AlGa2N3 (aluminum gallium nitride) (Imm2), (1 0 0) facet, 4.7 Å slab / DFT-PBE / computed Eg^dir: 1.516 eV; vs lab value: AlGa2N3 (alloy, P63mc): band gap 4.09 eV (film, photoluminescence peak)
GeBiSbTe4 (R3m), two-dimensional crystal, 1 monolayer / DFT (LDA) / computed Eg^dir: 1.000 eV; vs lab value: bulk GeBiSbTe4 (trigonal, R-3m): band gap 0.2 eV
ordered Si0.5Sn0.5 (Pmm2) / DFT-HSE06 / computed Eg^dir: 0.363 eV
ordered W0.5Mo0.5O3 (Pm), two-dimensional crystal, 1 monolayer / vdW-DF / computed Eg^dir: 2.150 eV
InBP2 (11-20) (R3m), 3.6 Å slab / DFT-PBE / computed Eg^dir: 1.252 eV
rhombohedral MoS2, two-dimensional crystal, 1 monolayer / r²SCAN+rVV10 / computed Eg^dir: 1.900 eV
ZrTiO4 (Pmn21), (100) surface, 3.9 Å film / DFT-HSE06 / computed Eg^dir: 5.906 eV; vs lab value: bulk ZrTiO4 (alloy, Pbcn): band gap 3.65 eV (diffuse reflectance at room temperature)
diamond cubic Si (Fd-3m), (111) surface, 18.9 Å film, hydrogen-capped / HSEsol / computed Eg^dir: 2.278 eV; vs lab value: bulk Si (Fd-3m): smallest direct gap 3.3 eV (approximate direct optical transition threshold)